At the HSE06 level, LaLuSc2Se6 [P3m1] shows a calculated largest spacing between adjacent energy levels near the Fermi level of 1.610 eV and a calculated highest occupied to lowest unoccupied eigenvalue gap of 1.610 eV.
At the DD-PBE0 level, a substitutional C impurity at the O site in nickel(II) orthosilicate spinel (12.5% C substitution) shows a calculated largest spacing between adjacent energy levels near the Fermi level of 1.228 eV, a calculated highest occupied to lowest unoccupied eigenvalue gap of 1.228 eV, a net spin magnetic moment per cell of 6 Bohr magnetons and a max. atomic spin moment m$_{s}$ of 1.675 Bohr magnetons.
According to r²SCAN+rVV10, Sc substituting for Sr in perovskite SrHfS3 [Pnma] (1 in 8) has a calculated largest spacing between adjacent energy levels near the Fermi level of 1.829 eV and a calculated highest occupied to lowest unoccupied eigenvalue gap of 0.000 eV.
At the DD-r²SCANH level, a neutral native F interstitial in orthorhombic calcium difluoride (CaF$_{2}$) [Pnma] (48-atom supercell) (remark: doubtful) shows a calculated largest spacing between adjacent energy levels near the Fermi level of 7.788 eV. In experiments on undoped CaF2 (Fm-3m), the band gap is 11.8 eV.
According to DD-r²SCANH, orthorhombic LaLuSc$_{2}$O$_{6}$ (lanthanum lutetium scandium oxide) [Imm2] has a calculated largest spacing between adjacent energy levels near the Fermi level of 6.420 eV and a calculated highest occupied to lowest unoccupied eigenvalue gap of 6.420 eV.
According to DSH, a neutral Ba vacancy in tetragonal BaHLiO [P4/nmm] (32-atom supercell) (remark: doubtful) has a calculated largest spacing between adjacent energy levels near the Fermi level of 3.191 eV and a net spin magnetic moment per cell of 2 Bohr magnetons.
At the r²SCANh level, a substitutional Te impurity at the S site in tetragonal Ag$_{2}$Bi$_{2}$O$_{2}$SSe [P4mm] (on 1 of 4 sublattice sites) shows a calculated largest spacing between adjacent energy levels near the Fermi level of 1.310 eV and a calculated highest occupied to lowest unoccupied eigenvalue gap of 1.310 eV.
According to HSE06, a substitutional Pb impurity at the Ag site in tetragonal NaAgIn$_{2}$Te$_{4}$ (sodium silver indium telluride) [I$\bar{4}$] (on 1 of 4 sublattice sites) has a calculated largest spacing between adjacent energy levels near the Fermi level of 1.083 eV and a calculated highest occupied to lowest unoccupied eigenvalue gap of 0.000 eV.
At the PBE0 level, a substitutional Sb impurity at the As site in chalcopyrite cadmium germanium diarsenide [I$\bar{4}$2d] (on 1 of 16 sublattice sites) shows a calculated largest spacing between adjacent energy levels near the Fermi level of 0.965 eV and a calculated highest occupied to lowest unoccupied eigenvalue gap of 0.965 eV. Experiment gives undoped CdGeAs2 (chalcopyrite, I-42d) a band gap of 0.53 eV (298 K).
According to HSE06, In substituting for Zn in CdHg2ZnTe4 [P-42m] (1 in 4) has a calculated largest spacing between adjacent energy levels near the Fermi level of 0.593 eV and a calculated highest occupied to lowest unoccupied eigenvalue gap of 0.000 eV.
According to r²SCAN, a substitutional Se impurity at the S site (site 3 of 4) in monoclinic ordered Hg$_{0.25}$Zn$_{0.75}$S [Pm] (on 1 of 16 sublattice sites) has a calculated largest spacing between adjacent energy levels near the Fermi level of 1.551 eV and a calculated highest occupied to lowest unoccupied eigenvalue gap of 1.551 eV.
According to HSE06, a neutral Te vacancy (site 1 of 6) in SnGe2Te3 [Cm] (36-atom cell) has a calculated largest spacing between adjacent energy levels near the Fermi level of 0.218 eV and a calculated highest occupied to lowest unoccupied eigenvalue gap of 0.000 eV.
According to HSE12, a substitutional Cd impurity at the Zn site in orthorhombic silver zinc iodide (Ag$_{2}$ZnI$_{4}$) [Pmn2$_{1}$] (on 1 of 4 sublattice sites) has a calculated largest spacing between adjacent energy levels near the Fermi level of 3.545 eV and a calculated highest occupied to lowest unoccupied eigenvalue gap of 3.545 eV.
According to HSE06, neutral antisite Au on the Ag sublattice in monoclinic Ag$_{2}$AuGaF$_{6}$ (silver gold gallium fluoride) [C2/m] (30-atom supercell) has a calculated largest spacing between adjacent energy levels near the Fermi level of 2.234 eV and a calculated highest occupied to lowest unoccupied eigenvalue gap of 2.234 eV.
At the HSE06 level, Cl substituting for Te (next to 2 Ba, 1 Ca and 3 Sr) in BaSr2CaTe4 [P2/m] (1 in 16) (remark: doubtful: the k-mesh, or the interpolation on it, may be too coarse) shows a calculated largest spacing between adjacent energy levels near the Fermi level of 2.336 eV.
According to HSE06, a substitutional Co impurity at the Ag site in monoclinic AgLaSeTe [P2$_{1}$/c] (25% Co substitution) has a calculated largest spacing between adjacent energy levels near the Fermi level of 0.953 eV, a calculated highest occupied to lowest unoccupied eigenvalue gap of 0.953 eV, a net spin magnetic moment per cell of 2 Bohr magnetons and a max. atomic spin moment m$_{s}$ of 1.946 Bohr magnetons.
According to TASK, a neutral Sc vacancy (site 2 of 2) in monoclinic ScInGaN$_{3}$ (scandium indium gallium nitride) [C2] (48-atom supercell) has a calculated largest spacing between adjacent energy levels near the Fermi level of 3.088 eV and a calculated highest occupied to lowest unoccupied eigenvalue gap of 0.000 eV.
According to HSE06, monoclinic PbSn$_{3}$S$_{4}$ (lead tin sulfide) [Pm] has a calculated largest spacing between adjacent energy levels near the Fermi level of 0.952 eV and a calculated highest occupied to lowest unoccupied eigenvalue gap of 0.952 eV.
According to optB88-vdW, orthorhombic selenium monosulfide (SeS) [P2$_{1}$2$_{1}$2$_{1}$] has a calculated largest spacing between adjacent energy levels near the Fermi level of 1.216 eV and a calculated highest occupied to lowest unoccupied eigenvalue gap of 1.216 eV.
At the HSE06 level, a substitutional As impurity at the vanadium site (5-fold site) in triclinic vanadia (V$_{2}$O$_{5}$) [P$\bar{1}$] (on 1 of 8 sublattice sites) shows a calculated largest spacing between adjacent energy levels near the Fermi level of 2.884 eV and a calculated highest occupied to lowest unoccupied eigenvalue gap of 2.884 eV. As measured, undoped V2O5 (Pmmn) has an optical gap of 2.31 eV (powder, diffuse reflectance).
According to r²SCAN0, calcium metagermanate wollastonite has a calculated largest spacing between adjacent energy levels near the Fermi level of 6.657 eV and a calculated highest occupied to lowest unoccupied eigenvalue gap of 6.657 eV.
According to HSE06, As substituting for Te in Mg2Cd2Se3Te [R3m] (1 in 4) (remark: doubtful: a missing or small moment may come from starting with too little spin, or none) has a calculated largest spacing between adjacent energy levels near the Fermi level of 1.157 eV, a net spin magnetic moment per cell of 0.000 Bohr magnetons and a max. atomic spin moment m$_{s}$ of 0.000 Bohr magnetons.
According to WC, a substitutional Ni impurity at the Co site in rhombohedral Cr$_{2}$CoGaO$_{6}$ (chromium cobalt gallium oxide) [R3] (14.3% Ni substitution) has a calculated largest spacing between adjacent energy levels near the Fermi level of 0.581 eV and a calculated highest occupied to lowest unoccupied eigenvalue gap of 0.000 eV.
According to HSE06, a substitutional Zn impurity at the In site in orthorhombic ordered In$_{0.25}$Al$_{0.75}$P$_{0.25}$As$_{0.75}$ [Pmm2] (on 1 of 4 sublattice sites) (remark: doubtful: the moment doesn't fit the electron count, so bands are partly filled on this k-mesh) has a calculated largest spacing between adjacent energy levels near the Fermi level of 1.542 eV, a calculated highest occupied to lowest unoccupied eigenvalue gap of 0.000 eV, a net spin magnetic moment per cell of 0.742 Bohr magnetons and a max. atomic spin moment m$_{s}$ of 0.109 Bohr magnetons.
At the r²SCAN+D3(BJ)-ATM level, neutral antisite P on the Ga sublattice (site 1 of 4) in rhombohedral Ga$_{8}$NP$_{7}$ [R3] (32-atom supercell) shows a calculated largest spacing between adjacent energy levels near the Fermi level of 0.546 eV and a calculated highest occupied to lowest unoccupied eigenvalue gap of 0.546 eV.
At the HISS level, tetragonal CdLi$_{2}$S$_{4}$Si [I$\bar{4}$] shows a calculated largest spacing between adjacent energy levels near the Fermi level of 4.902 eV and a calculated highest occupied to lowest unoccupied eigenvalue gap of 4.902 eV. Experiment gives CdLi2S4Si (Pmn21) a band gap of 3.76 eV.
At the HSE06 level, a substitutional W impurity at the vanadium site in beta-copper(II) orthovanadate (on 1 of 4 sublattice sites) (remark: not the ground state; doubtful) shows a calculated largest spacing between adjacent energy levels near the Fermi level of 1.376 eV. Experiment gives Cu3V2O8 (phase not stated) a band gap of 2.0 eV (n-type, approximate).
At the HSE06 level, Cd substituting for In (site 2 of 2) in In7AlAs8 [I-4m2] (1 in 14) shows a calculated largest spacing between adjacent energy levels near the Fermi level of 0.529 eV and a calculated highest occupied to lowest unoccupied eigenvalue gap of 0.000 eV.
According to M06-SX, a substitutional Pb impurity at the Si site in pyrochlore-type indium pyrosilicate (on 1 of 8 sublattice sites) has a calculated largest spacing between adjacent energy levels near the Fermi level of 3.755 eV and a calculated highest occupied to lowest unoccupied eigenvalue gap of 3.755 eV.
According to HSE06, triclinic Ag$_{3}$Cu$_{3}$P$_{2}$S$_{8}$ [P1] has a calculated largest spacing between adjacent energy levels near the Fermi level of 2.392 eV and a calculated highest occupied to lowest unoccupied eigenvalue gap of 2.392 eV. Experimentally, Ag1.5Cu1.5PS4 (alloy, Pmn21) has a band gap of 2.37 eV (diffuse reflectance).
According to HSE06, a substitutional Ba impurity at the Sr site in rhombohedral SrIn$_{2}$SnO$_{6}$ (strontium indium tin oxide) [R3] (on 1 of 4 sublattice sites) has a calculated largest spacing between adjacent energy levels near the Fermi level of 2.839 eV and a calculated highest occupied to lowest unoccupied eigenvalue gap of 2.839 eV.
According to PBEsol, a substitutional Bi impurity at the Te site (4-fold site) in tetragonal SrTe$_{3}$ (strontium telluride) [P$\bar{4}$2$_{1}$m] (on 1 of 24 sublattice sites) has a calculated largest spacing between adjacent energy levels near the Fermi level of 0.238 eV and a calculated highest occupied to lowest unoccupied eigenvalue gap of 0.000 eV.